Simulation summary

Within DFT-PBEsol, tetragonal ordered Sn0.5Ge0.25Si0.25O2 (I-4, No. 82) (remark: without LO-TO splitting) is found to have a highest optical phonon frequency at Γ of 847 cm⁻¹.

α-Ga2O3 (+2% strain along [0001], no Poisson relaxation) was studied in DFT (LDA), where its electron effective mass m* equals 0.22 mₑ. When Ga2O3 (alpha (corundum, rhombohedral), R-3c) is measured, the electron mass is 0.316 m_e (film, along c, infrared ellipsometry).